Calculated properties

[DFT (r2SCAN)] Cd2AuAg in Fm-3m: cell volume per atom = 18.7 A^3/atom [measured: volume = 18.35 Å³/atom (diffraction)]
[PET-MAD-S 1.6 (machine-learned potential)] cubic tungsten dioxide (WO2) in Fm-3m: cell volume per atom = 9.6 A^3/atom [measured: WO2 (P21/c): volume = 11.09 Å³/atom (diffraction)]